Within r²SCAN+rVV10, Ba6 Cd2 Li2 S9 in P3m1 is found to have a formation enthalpy of -1.89 eV/atom.
Within r²SCAN+U, O1 V1 in R-3m is found to have a calculated direct gap Eg^dir of 2.21 eV.
Within DD-r²SCANH with spin-orbit coupling, elpasolite Cs₂NaLaCl₆ in Fm-3m is found to have a calculated band-gap energy of 8.52 eV.
ordered NbI₂.₅Br₁.₅ in P1 was studied in HSE06, where its calculated band-gap energy equals 1.37 eV.
hexagonal YPdAl in P-62m was studied in PBEsol, where its formation enthalpy equals -0.89 eV/atom.
Within r²SCAN, Re3OsN in P-3m1 is found to have a B0 of 416 GPa.
Within r²SCAN, Li2 Mg1 S4 Sn1 in P2/m is found to have a cell volume per atom of 18.1 Å³ per atom.
Within r²SCAN, O3 Pb1 Tc1 in Fd-3m is found to have a total magnetic moment per atom of 0.50 μB per atom.
Within r²SCAN, Hf5 S9 Sn2 Te3 in Cm is found to have a formation enthalpy of -1.37 eV/atom.
Within r²SCAN+rVV10, Cu1 F1 Sr1 Te1 in P4/nmm is found to have a total magnetic moment per atom of 0.00 μB per atom.
Hg1 Na2 S4 Si1 in I-4 was studied in a fit to the RPA's screening (on r²SCAN's bands), where its screening parameter equals 1.16 Å⁻¹.
F6 K1 Ta1 in R-3 (NM calculation) was studied in r²SCAN, where its density ρ equals 3.62 g/cm^3 and its cohesive energy (E_coh) equals 5.26 eV/atom.
Cs3 Sb1 in P6₃/m was studied in r²SCAN+rVV10, where its formation enthalpy equals -0.51 eV/atom.
In the lab, Rb2PtI6 (Fm-3m) shows an optical gap of 1.33 eV (powder). Within HSE06, vacancy-ordered double perovskite Rb₂PtI₆ is found to have a calculated band-gap energy of 1.18 eV.
In the lab, BiOI (P4/nmm) shows a band gap of 1.8 eV. Within r²SCAN+rVV10, tetragonal BiOI is found to have a calculated band-gap energy of 1.88 eV.
As1 At3 Cd3 in Amm2 was studied in the RPA on the volume (on PBEsol's orbitals), where its volume in the random-phase approximation equals 38.00 Å³ per atom.
Ag1 Ga2 Li1 Te4 in I-4 was studied in r²SCAN, where its total magnetic moment per atom equals 0.00 μB per atom.
Within r²SCAN, O4 Pd1 S1 in C2/c is found to have a formation enthalpy of -1.06 eV/atom.
P1 Se3 V1 in C2/m was studied in r²SCAN+rVV10, where its cell volume per atom equals 22.5 Å³ per atom.
MnFeAs in P4/nmm was studied in PBE, where its total magnetic moment per atom equals 0.00 μB per atom.
Ca4 Mn3 O7 in R-3m was studied in HSE06, where its HSE06 band gap reduction on ferromagnetic spin alignment equals 0.66 eV and its HSE06 electronic gap with all magnetic moments aligned parallel equals 3.40 eV.
Co1 O2 Rb1 in P4/nmm was studied in PBE0, where its bandgap calculated with the PBE0 hybrid functional equals 4.08 eV.
cubic CsSrCl3 in Pm-3m (no spin) was studied in r²SCAN, where its density ρ equals 2.98 g/cm^3 and its cohesive energy (E_coh) equals 3.89 eV/atom.
Within r²SCAN, Co8 Na1 S8 in Fm-3m is found to have a cell volume per atom of 18.1 Å³ per atom.